Computed values

| formula | symmetry | theory | volume per atom [Å^3/atom] | experiment |
|---|---|---|---|---|
| scheelite-type strontium molybdate(VI) | I41/a | r2SCAN+D3(BJ)-ATM | 14.5 | volume = 14.55 Å³/atom (diffraction) |
| ZnHg2CdTe4 | P-4m2 | PET-OMat-S (machine-learned potential) | 34.8 | - |